DFT-PBEsol gives Zr2TiRh9 in P-3m1 an elastic stiffness constant C33 of 469.3 GPa, an elastic stiffness constant C44 of 114.2 GPa, a Poisson's ratio (Hill) of 0.275, a polycrystalline longitudinal sound velocity of 6.150 km/s, a transverse sound velocity v_t of the polycrystalline aggregate of 3.428 km/s and a Debye temperature derived from elastic moduli of 465.9 K. DFT-HSE06 gives Ag4Cu4Bi3Sb in P-43m a D(E) averaged from about 0.4 eV below to about 0.4 eV above E_F of 0.324 states/eV per atom, a highest Γ-point phonon frequency of the simulation cell of 165.4 cm⁻¹ and a mixing energy relative to AgCuSb and AgCuBi in the F-43m structure of -0.278 meV per atom. rVV10 gives AsS in C2/m an atomic volume of 24.3 Å3/atom. Experiment gives AsS (P21/c) a volume of 24.99 Å³/atom (293 K, diffraction). DFT-HSE06 predicts that BeAg2GeTe3Se in P1 (biaxial ε_∥ = +3%, (001) plane) (remark: without LO-TO splitting) has a highest phonon wavenumber at q = 0 (without LO–TO splitting) of 461 cm⁻¹. SCAN gives NbRu2Ga in Fm-3m (on the lattice of VRu2Ga) a calculated electronic band gap of 0.00 eV. DFT-HSE06 predicts that BaIr2As2 in I4/mmm has a calculated electronic band gap of 0.00 eV. PBEsol+SOC gives Mo3Rh2Co in P-6m2 (at 8 gigapascals) a calculated electronic band gap of 0.00 eV. DFT-PBEsol predicts that AlGa3S2Se4 in Cm has an orientationally averaged effective hole mass (harmonic average) of 0.393 m₀, a Voigt–Reuss–Hill shear modulus of 11.46 GPa, a VRH Young's modulus of 30.15 GPa, a highest Γ-point phonon frequency of the simulation cell of 470.8 cm⁻¹, a mixing energy relative to Ga2SSe2 and Al2SSe2 in the I41md structure of 1.593 meV per atom and a Poisson's ratio (Hill) of 0.316. HSE12s gives Sc5SbP4 in Immm a D(E) averaged from about 0.2 eV below to about 0.2 eV above E_F of 0.101 states/eV per atom. M06-SX predicts that Zn2SnSe2S2 in C2 has a calculated electronic band gap of 2.63 eV. GFN1-xTB (tight binding) predicts that Be3MgSeTe3 in R3m (-2.4% uniaxial strain along [0001]) has a strain energy per atom of 6.423 meV per atom and a longitudinal stress in uniaxial tension (+) or compression (−) of -3.922 GPa. DFT-r2SCAN gives skutterudite CoSb3 (at 1.5 gigapascals) a calculated electronic band gap of 0.48 eV. Experimentally, CoSb3 (skutterudite, Im-3) at ambient pressure has a band gap of 0.03 eV (ultraviolet photoemission spectroscopy).